First-principles data

With evGW0@r2SCAN, we obtain for tetragonal AlB₂P₂As [I4̄m2, no. 119] (ε_biax = -1% in the (001) plane) a theoretical smallest direct gap of 1.696 eV.
With DD-r2SCANH, we obtain for orthorhombic YInS₃ [Cmc2₁, no. 36] (at the lattice parameters of ScInS₃) a theoretical smallest direct gap of 3.308 eV.
Calculations on rhombohedral lithium gallate [R3̄m, no. 166] with DFT-r2SCAN yield a theoretical smallest direct gap of 3.508 eV. In experiments on LiGaO2 (Pna21), the optical gap is 5.6 eV (at an unstated temperature, on a sample made by ion exchange).
With TASK, we obtain for zinc-blende SiGe (under uniaxial strain of +0.75% in the [110] direction) a theoretical smallest direct gap of 2.649 eV.
Calculations on lithium niobate-type magnesium titanate (under uniaxial strain of -0.5% in the [0001] direction) with DFT-HSE06 yield a theoretical smallest direct gap of 5.249 eV. When unstrained MgTiO3 (R-3) is measured, the band gap is 3.7 eV (298 K).
Calculations on tetragonal AlB₂As₃ [I4̄m2, no. 119] (external pressure of 5 GPa) with r2SCAN+D3(BJ) yield a theoretical smallest direct gap of 0.894 eV.
With DFT-r2SCAN, we obtain for RbK2ScBr6 [R3] a theoretical smallest direct gap of 3.902 eV.
Calculations on rhombohedral Hg₃Zn₄Se₇ [R3, no. 146] with DFT-r2SCAN yield a theoretical smallest direct gap of 0.623 eV.
With DFT-r2SCAN, we obtain for trigonal CsRbSeF₆ [P3m1, no. 156] a theoretical smallest direct gap of 5.011 eV.
With DFT-HSE06, we obtain for B8 barium oxide (biaxially strained by +2% in the (101̄0) plane, cell otherwise fixed) a theoretical smallest direct gap of 3.814 eV. In the lab, unstrained BaO (NaCl type, Fm-3m) shows a smallest direct gap of 3.98 eV (single crystal, 2 K, direct gap at X point).
Calculations on orthorhombic LiAuO₂ [Cmcm, no. 63] with DFT-r2SCAN yield a theoretical smallest direct gap of 1.786 eV.
Calculations on trigonal HfZrTiSe₆ [P312, no. 149] with HSE06+D3(BJ) yield a theoretical smallest direct gap of 1.211 eV.